DFT results

Within HSE06 hybrid DFT, orthorhombic NbBi3O7 (No. 20) is found to have a calculated electronic band gap of 3.05 eV.
Within r2SCAN meta-GGA, tetragonal ordered HfTa0.5Nb0.5C2 (No. 119) is found to have a calculated electronic band gap of 0.00 eV.
Within r2SCAN meta-GGA, orthorhombic ordered Mg0.75Zn0.25O (No. 65) is found to have a calculated electronic band gap of 3.45 eV.
orthorhombic Sr3SbAs (No. 62) was studied in HSE06 hybrid DFT, where its calculated electronic band gap equals 1.47 eV.
triclinic Th2La4Cs2Ge5Se7 (No. 1) was studied in DFT (PBEsol), where its calculated electronic band gap equals 0.09 eV.
Within r2SCAN meta-GGA, monoclinic Hg2AgBa2CsTe2Se2F2 (No. 8) is found to have a calculated electronic band gap of 1.56 eV.
Within r2SCAN meta-GGA, rhombohedral InAg3Pt4 (No. 166) is found to have a calculated electronic band gap of 0.00 eV.
orthorhombic ScBO3 (No. 63) was studied in HSE06 hybrid DFT, where its calculated electronic band gap equals 5.94 eV.
In experiments on Cd0.5Zn0.5Se (alloy, F-43m), the band gap is 2.1 eV (experimental value quoted from Adachi's 2009 compilation). tetragonal ordered Cd0.5Zn0.5Se (No. 115) was studied in HSE06 hybrid DFT, where its calculated electronic band gap equals 1.84 eV.
CoNi4 (I4/m) was studied in r2SCAN meta-GGA, where its calculated electronic band gap equals 0.00 eV.
Within r²SCANh, tetragonal Ti12Zr4Pb16O47Se (No. 107) is found to have a calculated electronic band gap of 2.75 eV.
Within r²SCAN+rVV10, cubic GeSeO6Te (No. 198) is found to have a calculated electronic band gap of 4.33 eV.
tetragonal SnPbTe2 (No. 83) was studied in HSE06 hybrid DFT, where its calculated electronic band gap equals 0.86 eV.
Within r2SCAN meta-GGA, cubic SnTiF6 (No. 198) is found to have a calculated electronic band gap of 3.68 eV.
Within HSE06 hybrid DFT, tetragonal TiPbO3 (No. 99) is found to have a calculated electronic band gap of 3.07 eV.
Within DD-r²SCANH with spin-orbit coupling, HfGe2MoTe3O2F16 (C2) is found to have a calculated electronic band gap of 3.72 eV.